{"compound": "ordered Hf₀.₇₅Zr₀.₂₅O₂", "space_group": "P1", "system": "under biaxial strain of +1.5% in the (001) plane, other dimensions fixed", "method": "r2SCAN meta-GGA", "average electron effective mass [m0]": 2.14}
{"compound": "PbGa₂O₄", "space_group": "Cc", "method": "PET-OMat-S (machine-learned potential)", "cell volume per atom [Å^3/atom]": 16, "experiment": "PbGa2O4 (P1): volume 15.07 Å³/atom (diffraction)"}
{"compound": "Pt₃NiSi₄", "space_group": "Pm", "method": "GGA-PBE", "minimum first-shell coordination distance d_min of Pt [Å]": 2.363, "longest Pt–neighbour distance in the first coordination sphere [Å]": 2.931}
{"compound": "TaVO₅", "space_group": "C2/m", "system": "+2% isotropic strain within the (001) plane", "method": "GLLB-SC", "theoretical band-gap energy [eV]": 2.8}
{"compound": "GeSSe", "system": "sheet", "method": "HSE06 hybrid DFT", "theoretical band-gap energy [eV]": 0.7}
{"compound": "BaZrGa₆", "space_group": "P4/mmm", "method": "GGA-PBE", "cell volume per atom [Å^3/atom]": 22}
{"compound": "ZnAl2O4 spinel", "space_group": "Fd-3m", "method": "r2SCAN meta-GGA", "remark": "doubtful", "harmonic mean of the directional hole effective masses [m0]": 0.937}
{"compound": "Bi5SbSe6", "space_group": "P3m1", "method": "GFN1-xTB (tight binding)", "remark": "without LO-TO splitting", "highest Γ-point phonon frequency [cm^-1]": 229}
{"compound": "ZnCdIn₄Se₈", "space_group": "C2", "system": "[001] axis strained uniaxially by +1%", "method": "GGA-PBEsol", "cell volume per atom [Å^3/atom]": 27}
{"compound": "FeTi₂CSn", "space_group": "P4/mmm", "method": "MACE-MPA-0 (machine-learned potential)", "remark": "not the ground state", "arithmetic mean of the Voigt and Reuss shear moduli [GPa]": 67.35, "Hill Young's modulus EH [GPa]": 178.8, "elastic stiffness coefficient c11 [GPa]": 295.8, "elastic stiffness coefficient c12 [GPa]": 70.73, "elastic stiffness coefficient c13 [GPa]": 121.9, "elastic stiffness coefficient c33 [GPa]": 346.8}
{"compound": "alpha-LiH₂N", "space_group": "I-4", "method": "GGA-PBEsol", "harmonic mean of the directional hole effective masses [m0]": 3.800}
{"compound": "ZrHf₅N₆", "space_group": "C2/m", "method": "DFT-LDA", "average DOS within approximately ±0.4 eV of the Fermi level [states/eV per atom]": 0.294}
{"compound": "BaSrHf₂O₆", "space_group": "P4/mmm", "method": "DFT-LDA", "ΔHf [eV atom⁻¹]": -3.8}
{"compound": "ordered Mg₀.₅Zn₀.₅O", "space_group": "Pmmn", "method": "MACE-MPA-0 (machine-learned potential)", "cell volume per atom [Å^3/atom]": 10}
{"compound": "Zr₃NbC₄", "space_group": "Pm-3m", "method": "GGA-PBEsol", "ΔHf [eV atom⁻¹]": -0.9}
{"compound": "Al₃Ta₃N₈", "space_group": "Pm", "system": "under biaxial strain of +1.5% in the (001) plane, other dimensions fixed", "method": "GGA-PBEsol", "⟨dNN⟩ [Å]": 1.909, "minimum first-shell coordination distance d_min of N [Å]": 1.851, "longest N–neighbour distance in the first coordination sphere [Å]": 2.217}